Calculated properties

crystal	space group	case	method	remark	result	lab value
β-quartz silica	-	-	MACE-MPA-0 (machine-learned potential)	-	volume per atom 14.0 Å3/atom	volume = 13.23 Å³/atom (diffraction)
nevskite (bismuth monoselenide)	P-3m1	-	PET-OMat-S+D3(BJ) (machine-learned potential)	-	volume per atom 29.2 Å3/atom	BiSe (Fm-3m): volume = 26.87 Å³/atom (diffraction)
NaBiF4	R-3m	-	r²SCAN+D3(BJ)	-	computed Eg^dir 4.981 eV	-
yttrium oxychloride (YOCl)	-	two-dimensional crystal, on the lattice of BiOCl	DFT (PBE)	-	CBM depth below vacuum 2.82 eV	-
PdCo2Si6	Immm	-	DFT (PBEsol)	-	volume per atom 13.5 Å3/atom	-
ZrTiMo2Si4	Pmm2	-	optB88-vdW	-	volume per atom 16.1 Å3/atom	-
Ga2Al2P3As	Amm2	-2.4% uniaxial strain along [010]	DFT (PBE)	-	d_max from Al to its first coordination shell 2.438 Å; avg. transverse strain εT 0.558 %	-
NbMnFe4	P-6m2	-	DFT (PBEsol)	-	formation energy per atom -0.05 eV atom⁻¹	-
antimony trioxide (Sb2O3)	Fdd2	-	DFT (PBE)	doubtful	volume per atom 26.8 Å3/atom	Sb2O3 (Fd-3m): volume = 17.17 Å³/atom (diffraction)
ordered PdGe0.25Si0.75	Pm	-	DFT (PBE)	doubtful: it includes the strain energy of another functional's geometry	formation energy per atom -0.47 eV atom⁻¹	-
SnPbHf2O6	Amm2	-	DFT (PBEsol)	doubtful: it includes the strain energy of another functional's geometry	formation energy per atom -2.53 eV atom⁻¹	-
PbGe3	Cmcm	-	DFT-LDA	-	bulk modulus 54 GPa	-
FePdB2	Pmc21	on the lattice of FeCoB2	DFT-LDA	-	computed bandgap energy 0.00 eV	-
WVO4	P2/m	-	PBEsol+U	-	computed bandgap energy 0.00 eV	-
ordered GeS0.25Se0.75	Pm	+1% uniaxial strain along [001], other dimensions held	DFT-LDA	doubtful	directional harmonic mean hole mass ⟨1/mh*⟩⁻¹ 0.560 m_0	-
LuAl3O6	R3	+2.25% biaxial strain in the (11-20) plane, other dimensions held	PBE+D3	-	computed bandgap energy 4.46 eV	-
PdAu4	C2/m	-1.5% biaxial strain in the (010) plane	DFT (PBEsol)	-	mean in-plane stress σ∥ (positive = tensile) -2.479 GPa	-
AlB4N5	R3m	-2% biaxial strain in the (10-10) plane	GFN1-xTB (tight binding)	-	volume per atom 6.7 Å3/atom	-
TiO2	P6222	-	DFT-LDA	-	electron band mass 1.15 m_0	TiO2 (anatase, I41/amd): electron mass = 1 m_e (single crystal)
CoAgAl2	P4/mmm	-	PET-OMat-S (machine-learned potential)	-	lowest q = 0 optical phonon frequency ν_opt (minus sign if imaginary) 82.07 1/cm	-
aluminum tantalate (AlTaO4)	Cm	Cm order with 50% unlike pairs	HSE03	-	computed bandgap energy 4.91 eV	-
Na3In2CoO6	C2/m	-	DFT-LDA	doubtful	electron band mass 4.52 m_0	-
Sc2SSeTe	-	sheet	DFT (PBEsol)	-	mean distance to the closest neighbouring atom 2.628 Å; vertical height h between the lowest and highest atoms 6.311 Å; cell parameter a 3.894 Å; average Sc-site bond length (first coordination sphere) 2.689 Å	-
Ba2ScNbO6	P4/mmm	+1% uniaxial strain along [110], other dimensions held	r2SCAN meta-GGA	-	computed bandgap energy 0.89 eV	-